Simulation summary

* zinc-blende GaP (space group F-43m), +1% biaxial strain parallel to (110): revPBE hole eff. mass (directional harmonic avg.) 0.220 m_e; vs experiment: unstrained GaP (F-43m): hole mass = 0.5 m_e (mean value)
* AuSn2 (space group I4/mmm): PET-OMat-S (machine-learned potential) average volume per atom 24 Å3/atom; vs experiment: AuSn2 (Pbca): volume = 23.88 Å³/atom (diffraction)
* BiSb3S6 (space group R3m): PET-OMAD-S+D3(BJ) (machine-learned potential) bulk elastic modulus 47 GPa
* In2GaAlN4 (space group P3m1), -1% biaxial strain parallel to (0001): DFT (PBEsol) average volume per atom 13 Å3/atom
* Cs6Ba3FeSb4 (space group P6_3/mmc): DFT (PBE) formation energy from the elements -0.4 eV atom⁻¹
* GeSiN2O (space group Cc), -1.5% biaxial strain parallel to (001): DFT (PBE) (remark: doubtful) hole eff. mass (directional harmonic avg.) 2.646 m_e
* Zr3Te2S (space group R32), +1.6% biaxial strain parallel to (0001), zero out-of-plane strain: BLYP lowest optical phonon frequency at Γ (imaginary shown as negative) 90.57 cm^-1
* Rb3Au3Sb2 (space group R-3m), -1.5% [0001] uniaxial strain: PBEsol+D3(BJ) hole eff. mass (directional harmonic avg.) 0.325 m_e
* Bi2RuFeO6 (space group C2/m), pressurized to 3 GPa: HSE03 theoretical band gap Eg 0.0 eV
* Sn2AsBr (space group Amm2), +1.5% uniaxial strain along [100]: rev-vdW-DF2 average volume per atom 28 Å3/atom
* GaBSb2 (space group R3m): PBE+D3 theoretical band gap Eg 0.0 eV
* TiCo2Ta (space group P4/mmm): DFT (PBEsol) a 4.248 Å, lattice parameter c 2.958 Å, density ρ 10.78 g/cm³, average nearest-neighbor distance 2.588 Å, shortest Co nearest-neighbour distance 2.588 Å, maximum distance from Co to its first-shell neighbors 2.588 Å